{"compound": "trigonal Se", "space_group": "P3121", "lab value": "a = 4.36 Å (γ, hexagonal)", "method": "r2SCAN+D3(BJ)", "remark": "doubtful: two programs disagree under rev-vdW-DF2", "lattice constant a [Å]": 4.316}
{"compound": "As₈GeSe₈Sn₇", "space_group": "P2, monoclinic", "system": "P = 2 GPa", "method": "r2SCAN+D3(BJ)", "lattice constant a [Å]": 5.328, "lattice constant b [Å]": 11.31, "lattice constant c [Å]": 10.67, "density [g/cm³]": 5.513, "mean distance to the nearest neighbour [Å]": 2.480, "shortest distance from As to its first shell of neighbours [Å]": 2.442}
{"compound": "AlCo₂Hf", "space_group": "I4/mmm, tetragonal", "method": "r²SCAN", "lattice constant a [Å]": 4.245, "lattice constant c [Å]": 5.997, "density [g/cm³]": 9.939, "mean distance to the nearest neighbour [Å]": 2.598, "mean distance from Al to its 8 nearest neighbours [Å]": 2.598}
{"compound": "TaW5", "space_group": "Cmmm", "system": "at 6 GPa", "method": "r²SCAN", "lattice constant a [Å]": 4.475, "lattice constant b [Å]": 9.510, "lattice constant c [Å]": 4.475, "density [g/cm³]": 19.18, "mean distance to the nearest neighbour [Å]": 2.732, "shortest distance from W to its first shell of neighbours [Å]": 2.721}
{"compound": "Bi₂O₈SbV", "space_group": "I-4, tetragonal", "method": "r²SCAN", "lattice constant a [Å]": 5.244, "lattice constant c [Å]": 11.53, "density [g/cm³]": 7.524, "mean distance to the nearest neighbour [Å]": 1.909, "shortest distance from Bi to its first shell of neighbours [Å]": 2.375, "longest distance from Bi to its first shell of neighbours [Å]": 2.547}
{"compound": "ThSi2-type yttrium disilicide", "lab value": "a = 4.04, c = 13.42 Å (alpha-ThSi2 type), density 4.39 g/cm³ (tetragonal, theoretical density)", "method": "r²SCAN", "lattice constant a [Å]": 3.977, "lattice constant c [Å]": 14.55, "density [g/cm³]": 4.187, "mean distance to the nearest neighbour [Å]": 2.582, "shortest distance from Si to its first shell of neighbours [Å]": 2.345, "longest distance from Si to its first shell of neighbours [Å]": 2.396}
{"compound": "aluminium tetraoxycarbide (Al₄CO₄)", "space_group": "Cmc2₁, orthorhombic", "system": "-2% [010] uniaxial strain", "lab value": "Al4CO4 (Cmc21): a = 5.76, b = 8.537, c = 9.121 Å (diffraction, on the paper's own axes)", "method": "r²SCAN", "lattice constant a [Å]": 5.765, "lattice constant b [Å]": 8.368, "lattice constant c [Å]": 9.148, "density [g/cm³]": 2.768, "mean distance to the nearest neighbour [Å]": 1.796, "shortest distance from C to its first shell of neighbours [Å]": 1.898}
{"compound": "cesium tetrafluoroaurate(III) (CsAuF₄)", "space_group": "Immm, orthorhombic", "method": "r²SCAN", "remark": "doubtful: two programs disagree under PBEsol", "lattice constant a [Å]": 5.386, "lattice constant c [Å]": 12.68, "mean distance to the nearest neighbour [Å]": 2.105}